crystal, space group, case, theory, remark, result, observed
tin sesquioxide, P21/c, -, LAK, -, enthalpy of formation -1.7 eV per atom, -
β-SnS, Cmcm, -, rev-vdW-DF2, -, calculated energy band gap 0.3 eV, "SnS (phase not stated): band gap 1.1 eV (indirect, bulk)"
Al2PAs, P3m1, -, DFT (PBEsol), -, average volume per atom 22 Å³ per atom, -
Sn2GeSe3, P-3m1, -, DFT (PBE), -, average volume per atom 26 Å³ per atom, -
TlSbI4, Cmmm, -, revPBE+D3(BJ), -, average volume per atom 45 Å³ per atom, -
ZnSiN2, R3m, -, DFT (PBEsol), without LO-TO splitting, maximum zone-center phonon frequency (no LO-TO splitting) 999 cm⁻¹, -
Al2PSb, R3m, Pm atomic arrangement with 50% mixed pairs, DFT (r2SCAN), doubtful: it includes the strain energy of another functional's geometry, energy relative to the R3m ordering -0.006 meV per atom, -
Re2CuAl, Pmmm, -, DFT (PBE), -, density of states within about 0.2 eV of the Fermi energy 0.871 states/eV per atom; average vF 4.562 10⁵ m/s, -
tetragonal thallium monoselenide, -, -, DFT (PBE), -, average volume per atom 30 Å³ per atom, volume 28.02 Å³/atom (diffraction)
Li3CaGaTe4, P-43m, -, DFT (r2SCAN), -, calculated minimum direct band gap 0.972 eV, -
Pt, Fm-3m, -, optB86b-vdW, -, density of states within about 0.2 eV of the Fermi energy 1.863 states/eV per atom; average vF 4.158 10⁵ m/s; shear modulus (VRH average) 61.49 GPa; E_VRH 171.4 GPa; single-crystal elastic constant C11 331.8 GPa; single-crystal elastic constant C12 236.7 GPa, "shear modulus 63 GPa, Young's modulus 170 GPa (polycrystal, wire), C11 346.7 GPa (cubic, single crystal), C12 251 GPa (fcc)"
SnGeSe4, P-3m1, -, DFT (r2SCAN), -, calculated energy band gap 0.0 eV, -
PtPdSi, F-43m, -, rev-vdW-DF2, -, average volume per atom 16 Å³ per atom, -
Hf2Mo3N5, R-3m, -, PET-OMAD-S (machine-learned potential), -, single-crystal elastic constant C44 165.7 GPa; Voigt-Reuss-Hill Poisson ratio ν_VRH 0.411; longitudinal sound velocity vl (polycrystalline) 5.619 km s⁻¹; polycrystalline shear wave velocity 2.188 km s⁻¹; θD from elastic constants 337.8 K, -
Nb4Cr2Ga5, Ibam, -, DFT (PBE), -, net spin moment 0.0 μB per atom, -
TlGaBi2, P4/mmm, (001) in-plane biaxial strain of -1%, DFT (PBEsol), -, average of the two in-plane principal stresses (tension taken as positive) -0.668 GPa, -
Zn2SSe, R3m, -, PBE+D3, -, relative energy E_rel (reference: P3m1 structure) -4.29 meV per atom, -
W3S4Se2, -, free-standing 2D crystal, DFT (PBEsol), -, lattice parameter a 3.188 angstrom; lattice constant b 16.55 angstrom; average nearest-neighbor distance ⟨dNN⟩ 2.425 angstrom; height difference Δz between the highest and lowest atoms 3.304 angstrom; shortest W–neighbor distance in the first coordination shell 2.390 angstrom; longest W–neighbour distance in the first coordination sphere 2.526 angstrom, -
ZrSi2O6, C222, -, PET-OMAD-S (machine-learned potential), -, average volume per atom 17 Å³ per atom, -
InGaTe2, C2/m, -, vdW-DF-cx, doubtful: it includes the strain energy of another functional's geometry, enthalpy of formation -0.3 eV per atom, -
InAl3Sb4, Amm2, on the lattice of GaAl3Sb4, DFT (PBEsol), -, calculated minimum direct band gap 0.856 eV, -
NbTi2Si6, C222, -, PW91, -, density of states within about 0.2 eV of the Fermi energy 0.311 states/eV per atom, -
Sn3Ge5S4Se4, -, "free-standing 2D crystal, biaxially strained in plane by +1%", hybrid DFT (HSE06), doubtful, electron affinity 3.8 eV, -
WZrS2Te2, P-6m2, -, r²SCAN+rVV10, -, frequency of the lowest Γ-point optical mode (negative values denote imaginary frequencies) 21.78 cm⁻¹, -